DFT results

formula; space group; case; observed; theory; remark; result
PtNiAl3; No. 156; P = 8 GPa; -; TPSS; -; average DOS within approximately ±0.2 eV of the Fermi level 0.207 states/eV per atom
nickel monoaluminide; No. 166; -; -; PW91; -; "average DOS within approximately ±0.2 eV of the Fermi level 0.714 states/eV per atom; average band velocity magnitude at E_F 4.098 10⁵ m/s"
L12 FePt3; -; -; ordered moment 3.3 μB (for Fe, in the phase with alternating ferromagnetic (110) sheets, on a bulk sample); WC; not the ground state; "average DOS within approximately ±0.2 eV of the Fermi level 1.105 states/eV per atom; spin polarization near E_F -37.93 %; highest spin moment of any atom 3.264 μ_B"
VNbS4; No. 187; (0001) plane strained biaxially by -2.4%; -; r2SCAN; -; "average DOS within approximately ±0.2 eV of the Fermi level 0.408 states/eV per atom; spin polarization near E_F 6.60 %; highest spin moment of any atom 1.063 μ_B"
Ti3NbSi2Pb2; No. 47; P = 16 GPa; -; SCAN; -; average DOS within approximately ±0.2 eV of the Fermi level 0.558 states/eV per atom
MnRh3B2C2; No. 187; -; -; MS2; -; average DOS within approximately ±0.2 eV of the Fermi level 0.278 states/eV per atom
ScTiCu2; No. 123; -; -; PBE+D2; -; "average DOS within approximately ±0.2 eV of the Fermi level 1.088 states/eV per atom; average band velocity magnitude at E_F 2.433 10⁵ m/s; spin polarization near E_F 26.34 %; highest spin moment of any atom 0.385 μ_B"
B20 nickel monosilicide; -; -; -; PBEsol; -; average DOS within approximately ±0.2 eV of the Fermi level 0.335 states/eV per atom
rutile VO2; P42/mnm; +1.2% biaxial strain in the (001) plane; -; PBE; -; "average DOS within approximately ±0.2 eV of the Fermi level 0.527 states/eV per atom; spin polarization near E_F 94.63 %; highest spin moment of any atom 0.840 μ_B; strain energy 3.494 meV per atom; mean biaxial stress (tension positive) 4.664 GPa"
MgSnBi2; No. 160; -; -; LDA; doubtful; average DOS within approximately ±0.2 eV of the Fermi level 0.214 states/eV per atom
tantalum monophosphide; No. 225; -; -; optB88-vdW; -; "average DOS within approximately ±0.2 eV of the Fermi level 0.705 states/eV per atom; average band velocity magnitude at E_F 7.184 10⁵ m/s; Hill shear modulus 82.14 GPa; Young's modulus (Voigt–Reuss–Hill average) 214.0 GPa; energy per atom referenced to the WC-type structure 494.1 meV per atom; Poisson's ratio ν_H in the Hill approximation 0.303"
Ta3Si; No. 223; in the V3Si lattice; -; LAK; -; average DOS within approximately ±0.2 eV of the Fermi level 0.648 states/eV per atom
NbGe; No. 216; -; -; rev-vdW-DF2; -; "average DOS within approximately ±0.2 eV of the Fermi level 1.144 states/eV per atom; average band velocity magnitude at E_F 2.977 10⁵ m/s"
TiWCN; No. 160; -; -; rev-vdW-DF2; -; "average DOS within approximately ±0.2 eV of the Fermi level 0.351 states/eV per atom; average band velocity magnitude at E_F 5.969 10⁵ m/s"
Fe2IrAl; No. 123; -; -; PBE; -; "average DOS within approximately ±0.2 eV of the Fermi level 0.813 states/eV per atom; average band velocity magnitude at E_F 2.608 10⁵ m/s; spin polarization near E_F 38.66 %; highest spin moment of any atom 2.131 μ_B"
YCo4Ni; P-6m2; -; -; PBE; -; "average DOS within approximately ±0.2 eV of the Fermi level 1.406 states/eV per atom; spin polarization near E_F -75.60 %; highest spin moment of any atom 1.515 μ_B"
CsCl-type ruthenium monoaluminide; -; (001) plane strained biaxially by -2.4%; -; PBE; -; "average DOS within approximately ±0.2 eV of the Fermi level 0.769 states/eV per atom; average band velocity magnitude at E_F 5.638 10⁵ m/s; strain energy 17.01 meV per atom; mean biaxial stress (tension positive) -8.605 GPa"
RuMo2Al; No. 225; -; -; r2SCAN; -; "average DOS within approximately ±0.2 eV of the Fermi level 1.208 states/eV per atom; average band velocity magnitude at E_F 3.467 10⁵ m/s"
CoNbSi2; No. 47; in the CoVSi2 lattice; -; PBE; -; "average DOS within approximately ±0.2 eV of the Fermi level 0.516 states/eV per atom; average band velocity magnitude at E_F 2.942 10⁵ m/s; highest spin moment of any atom 0.000 μ_B"
BiSbSe3; R3m; at 8 GPa; -; rSCAN; -; average DOS within approximately ±0.2 eV of the Fermi level 0.199 states/eV per atom
orthorhombic PdSn; -; (100) plane strained biaxially by +2%; -; LAK; -; average DOS within approximately ±0.2 eV of the Fermi level 0.256 states/eV per atom
CrAu4; No. 87; +0.5% strain applied along the [100] axis; unstrained CrAu4 (Au4X structure, I4/m): ordered moment 3.2 μB (for Cr, literature magnetic measurement); PBEsol; -; "average DOS within approximately ±0.2 eV of the Fermi level 0.517 states/eV per atom; spin polarization near E_F 30.84 %; highest spin moment of any atom 3.575 μ_B"
MnFe2; No. 164; (0001) plane strained biaxially by -1.5%; -; PBE; -; "average DOS within approximately ±0.2 eV of the Fermi level 1.238 states/eV per atom; average band velocity magnitude at E_F 2.751 10⁵ m/s; spin polarization near E_F 52.33 %; highest spin moment of any atom 2.047 μ_B; mean biaxial stress (tension positive) -7.004 GPa"
elemental silicon-II; -; +4.5% strain applied along the [110] axis; -; SCAN; -; "average DOS within approximately ±0.2 eV of the Fermi level 0.344 states/eV per atom; average band velocity magnitude at E_F 13.20 10⁵ m/s; strain energy 18.19 meV per atom; axial stress under uniaxial loading (tensile positive) 7.463 GPa"
Ni4SiGe3; Pm; -; -; LDA; -; average DOS within approximately ±0.2 eV of the Fermi level 0.258 states/eV per atom
TaMoSe3Te; No. 156; -1.5% strain applied along the [1-100] axis; -; rev-vdW-DF2; -; "average DOS within approximately ±0.2 eV of the Fermi level 0.634 states/eV per atom; strain energy 2.054 meV per atom; axial stress under uniaxial loading (tensile positive) -1.682 GPa"
hcp Ag; P63/mmc; +1% uniaxial strain along [0001]; -; LDA; -; "average DOS within approximately ±0.2 eV of the Fermi level 0.287 states/eV per atom; strain energy 0.613 meV per atom; axial stress under uniaxial loading (tensile positive) 1.598 GPa"
WCoNiSi6; No. 156; -; -; PBE; -; average DOS within approximately ±0.2 eV of the Fermi level 0.278 states/eV per atom
SrAuSi3; No. 107; (001) plane strained biaxially by +1.5%; -; PBEsol; -; "average DOS within approximately ±0.2 eV of the Fermi level 0.281 states/eV per atom; mean biaxial stress (tension positive) 2.011 GPa"
AgAu2; No. 63; -; -; LDA; -; average DOS within approximately ±0.2 eV of the Fermi level 0.296 states/eV per atom
Ni3Zn3Ge2; No. 25; shear strain of +1.12% between the [001] and [010] directions; -; r²SCAN+rVV10; -; "average DOS within approximately ±0.2 eV of the Fermi level 0.369 states/eV per atom; strain energy 0.244 meV per atom; shearing stress 0.558 GPa"
Ru3Ir5; No. 38; (001) plane strained biaxially by +2.4%; -; r2SCAN; doubtful: the k-mesh, or the interpolation on it, may be too coarse; average DOS within approximately ±0.2 eV of the Fermi level 1.015 states/eV per atom